DFT results

| compound | space group | theory | remark | calculated band gap [eV] | experiment |
|---|---|---|---|---|---|
| Sr2Ni4BiSb3 | P-4m2 | HSE06 | - | 0.00 | - |
| triclinic SrSb2F12 | P-1, No. 2 | GW (G0W0@r²SCAN) | - | 9.73 | - |
| trigonal PuCm2O6 | P-3m1, No. 164 | r²SCAN | - | 0.00 | - |
| Mg6CrO8 | Fm-3m | HSE06 | - | 2.84 | - |
| C6H11N2O4P | P-1 | r²SCAN+rVV10 | - | 4.05 | - |
| AuSbTe | P21/c | HSE06 | - | 0.15 | - |
| MnTiV2O6 | P1 | HSE06 | - | 2.28 | - |
| monoclinic C7H8N2O | P2_1, No. 4 | HSE06 | - | 4.62 | - |
| hexagonal GdH3 | P6_3/mmc, No. 194 | r²SCAN | - | 0.06 | GdH3 (P-3c1): optical gap 2.55 eV (at an unstated temperature, by optical transmission, on a film) |
| Rh2TiAl | I4/mmm | r²SCAN | - | 0.00 | - |
| triclinic Tl2AgNp2Se6 | P-1, No. 2 | HSE06 | - | 0.22 | - |
| monoclinic Sr3Pd2Si4 | C2/m, No. 12 | r²SCAN | - | 0.00 | - |
| triclinic CrVO3 | P1, No. 1 | HSE06 | - | 2.47 | - |
| monoclinic MnGa2Cl8 | Pc, No. 7 | HSE06 | - | 5.17 | - |
| hexagonal ScH2Br3 | P6_3/mmc, No. 194 | HSE06 | - | 3.02 | - |
| monoclinic Rb3WI2F6 | C2/m, No. 12 | r²SCAN+U | - | 1.91 | - |
| orthorhombic BaSr2F8 | Immm, No. 71 | HSE06 | - | 0.00 | - |
| orthorhombic NaSmSiO4 | Pnma, No. 62 | HSE06 | 4f levels left out | 5.81 | - |
| orthorhombic Am2Ti2O7 | Cmc2_1, No. 36 | r²SCAN | - | 0.48 | - |
| KCeTiO4 | P4/nmm | HSE06 | - | 1.77 | - |
| trigonal RaMgPH | P3m1, No. 156 | HSE06 | - | 2.66 | - |
| rhombohedral Rb4Y3SbS8 | R-3m, No. 166 | HSE06 | - | 2.64 | - |
| Ca2SbAs2 | P4/mbm | HSE06 | - | 0.00 | - |
| CrTa2O5N | Pmn21 | r²SCAN+U | - | 2.10 | - |